Calculations on Zr<sub>4</sub>InAlN<sub>2</sub> (P-6m2, hexagonal) (-1% biaxial strain parallel to (0001)) with PET-OMAD-S (machine-learned potential) yield a volume per atom of 16 Å³/atom.
Calculations on Li<sub>5</sub>PH<sub>2</sub> (P4/mmm, tetragonal) with PBE+D3 yield a volume per atom of 13 Å³/atom.
With PBE, we obtain for AgCu<sub>2</sub>In (F-43m, cubic) (under an applied pressure of 8 GPa) a volume per atom of 15 Å³/atom.
With PBE, we obtain for orthorhombic YCrO<sub>3</sub> (-0.5% biaxial strain parallel to (001)) (remark: not the ground state) a volume per atom of 11 Å³/atom.
Calculations on spinel CdIn2Se4 (Fd-3m) with PBE yield a volume per atom of 28 Å³/atom.
Calculations on tetragonal BaTiO3 (P4mm) (+1.6% uniaxial strain along [001]) with SevenNet-l3i5 (machine-learned potential) yield a volume per atom of 14 Å³/atom. In the lab, unstrained BaTiO3 (P4mm) shows a volume of 12.86 Å³/atom (diffraction).
Calculations on HfTiIr<sub>2</sub>Si<sub>4</sub> (Pm, monoclinic) (under an applied pressure of 4.5 GPa) with r2SCAN yield a volume per atom of 14 Å³/atom.
With CHGNet 0.3.0 (machine-learned potential), we obtain for CdZn<sub>3</sub>S<sub>2</sub>Te<sub>2</sub> (P-4m2, tetragonal) (+1.6% biaxial strain parallel to (001)) (remark: doubtful: it relaxed to a cell whose proportions differ from the given one's by over 8%) a volume per atom of 26 Å³/atom.
With r2SCAN, we obtain for HfZr3Se8 (P1) a volume per atom of 24 Å³/atom.
Calculations on wurtzite HgSe with PBEsol (remark: doubtful) yield a volume per atom of 29 Å³/atom. Measurements on HgSe (F-43m) find a volume of 28.15 Å³/atom (diffraction).
With PBE, we obtain for Al2YN3 (Immm) a volume per atom of 11 Å³/atom.
With r2SCAN+rVV10, we obtain for GaBN2 (P-6m2) a volume per atom of 12 Å³/atom.
With rVV10, we obtain for CdI2-type MgI<sub>2</sub> (P-3m1, trigonal) (-1.6% biaxial strain parallel to (0001)) a volume per atom of 34 Å³/atom. As measured, unstrained MgI2 (P-3m1) has a volume of 34.18 Å³/atom (150 K, diffraction).
With rigid-ion Morse (force field), we obtain for Cu2O (Pn-3m) a volume per atom of 13 Å³/atom. In the lab, it shows a volume of 12.96 Å³/atom (diffraction).
Calculations on ZrCuAl<sub>2</sub> (P4/nmm, tetragonal) with PET-OMat-S (machine-learned potential) yield a volume per atom of 17 Å³/atom.
With MACE-MPA-0 (machine-learned potential), we obtain for Pt<sub>3</sub>Zn<sub>3</sub>AlSn (Amm2, orthorhombic) (under an applied pressure of 12 GPa) a volume per atom of 15 Å³/atom.